DFT results

| Compound | Space group | Case | Functional | Remark | Result | measured |
|---|---|---|---|---|---|---|
| AlRu2Mo | - | (110) thin film, about 8 Å thick, with Co for the outermost Ru | PBEsol | - | average nearest-neighbor distance ⟨dNN⟩ 2.492 Å; out-of-plane distance between the outermost atoms 6.497 Å; separation between a replacement atom and the closest atom in the rest of the thin film 2.436 Å | - |
| Pt4MgGa5 | Cm | - | PET-OMat-S (machine-learned potential) | - | transverse elastic wave velocity in the polycrystal 1.936 km/s; ΘD (elastic) 251.2 K | - |
| Sb4As2Se2S | C2/m | - | HLE17 | - | DOS within ~0.4 eV of EF 0.121 states/eV per atom | - |
| kotulskite (PdTe) | - | - | r2SCAN | - | volume per atom 21.7 Å^3/atom | volume = 21.17 Å³/atom (diffraction) |
| beta-HfSrS3 | - | (100)-oriented surface, 10.6 Å film | HSE06 | - | calculated band gap Eg 2.53 eV | - |
| Al3RuNb2 | P63/mmc, no. 194 | - | r2SCAN | - | lattice parameter a 5.177 Å; lattice constant c 7.988 Å; theoretical density 6.588 g/cm³; average nearest-neighbor distance ⟨dNN⟩ 2.621 Å; shortest interatomic distance 2.505 Å | - |
| Sn2SeSO10 | C2, no. 5 | - | MACE-MPA-0 (machine-learned potential) | - | ΔHf -1.33 eV atom⁻¹ | - |
| IrLa2Ge3 | Fmmm, no. 69 | Pd-for-Ir substitution (Pd_Ir), 1 in 4 | LDA | doubtful: it includes the strain energy of another functional's geometry | substitution energy E_sub -0.44 eV | - |
| AlIn2Sb3 | Pmmn, no. 59 | (100)-oriented surface, 12.5 Å film | PBEsol | - | DOS within ~0.2 eV of EF 0.432 states/eV per atom | - |
| InZn2Au2 | I4/mmm, no. 139 | Ge-for-In substitution (Ge_In), 1 in 5 | r²SCAN+SOC | doubtful: it includes the strain energy of another functional's geometry | substitution energy E_sub 0.86 eV | - |
| Ba2CaAu | P4mm | Zr substituting for Ba (9-fold site), 1 in 16 | WC | - | DOS within ~0.4 eV of EF 0.965 states/eV per atom | - |
| Mn4Co3Ni | P4/mmm | - | r2SCAN | - | volume per atom 11.7 Å^3/atom | - |